Simulation summary

Task: estimate the PET-OMat-S (machine-learned potential) result for Na1 Se4 Ta1 Tl2 [I-42m] (remark: without LO-TO splitting).
Answer: highest phonon wavenumber at q = 0 (without LO–TO splitting) 261 cm⁻¹

Q: What does PBEsol give for Ba1 O8 Sn1 V2 [P-3m1] (remark: without LO-TO splitting)?
A: The highest phonon wavenumber at q = 0 (without LO–TO splitting) is 971 cm⁻¹.

Task: estimate the PET-OMat-S (machine-learned potential) result for ordered Hg$_{0.5}$Cd$_{0.5}$S$_{0.5}$Te$_{0.5}$ [R3m] (-1% biaxial strain in the (0001) plane) (remark: without LO-TO splitting).
Answer: highest phonon wavenumber at q = 0 (without LO–TO splitting) 243 cm⁻¹

Q: What does PBEsol give for O2 Si1 [P2$_1$/c] (remark: without LO-TO splitting)?
A: The highest phonon wavenumber at q = 0 (without LO–TO splitting) is 1236 cm⁻¹.
When O2 Si1 (rutile (stishovite), P42/mnm) is measured, the highest zone-centre phonon is 967 cm⁻¹ (Raman scattering).

Task: estimate the PBEsol result for Ag2 F6 Pt1 [P-3m1] (on the lattice of K2PtF6) (remark: without LO-TO splitting).
Answer: highest phonon wavenumber at q = 0 (without LO–TO splitting) 564 cm⁻¹

Q: What does PBEsol give for Al1 Ge1 Pd2 [P2$_1$/c] (remark: without LO-TO splitting)?
A: The highest phonon wavenumber at q = 0 (without LO–TO splitting) is 340 cm⁻¹.

Q: What does r2SCAN give for O4 Si1 Ti1 [Cmmm] (on the lattice of GeSiO4) (remark: without LO-TO splitting)?
A: The highest phonon wavenumber at q = 0 (without LO–TO splitting) is 959 cm⁻¹.

Q: What does PBEsol give for Ag6 Al1 Zr1 [P4/mmm] (remark: without LO-TO splitting)?
A: The highest phonon wavenumber at q = 0 (without LO–TO splitting) is 252 cm⁻¹.

Q: What does HSE06+D3(BJ) give for Zr2S3Se [Fmm2] (remark: without LO-TO splitting)?
A: The highest phonon wavenumber at q = 0 (without LO–TO splitting) is 406 cm⁻¹.

Task: estimate the PET-OMat-S (machine-learned potential) result for Fe5BGe2 [I4/mcm] (remark: without LO-TO splitting).
Answer: highest phonon wavenumber at q = 0 (without LO–TO splitting) 468 cm⁻¹

Q: What does PET-OMat-S (machine-learned potential) give for LaRuFeSi2 [I-4m2] (remark: without LO-TO splitting)?
A: The highest phonon wavenumber at q = 0 (without LO–TO splitting) is 421 cm⁻¹.

Q: What does PBEsol give for Cr1 F6 Ga1 In1 [C2] (remark: without LO-TO splitting)?
A: The highest phonon wavenumber at q = 0 (without LO–TO splitting) is 499 cm⁻¹.

Q: What does MACE-MPA-0 (machine-learned potential) give for In7 Pd2 Y3 [R-3m] (remark: without LO-TO splitting)?
A: The highest phonon wavenumber at q = 0 (without LO–TO splitting) is 211 cm⁻¹.

Task: estimate the PET-OMat-S (machine-learned potential) result for Ag1 Co2 Zr2 [P4/mbm] (remark: without LO-TO splitting).
Answer: highest phonon wavenumber at q = 0 (without LO–TO splitting) 220 cm⁻¹

Task: estimate the MACE-MPA-0 (machine-learned potential) result for Sn4 Ti7 [R-3m] (remark: without LO-TO splitting).
Answer: highest phonon wavenumber at q = 0 (without LO–TO splitting) 224 cm⁻¹

Q: What does PBEsol give for Cl6 Ge1 Sr1 [R-3m] (remark: without LO-TO splitting)?
A: The highest phonon wavenumber at q = 0 (without LO–TO splitting) is 308 cm⁻¹.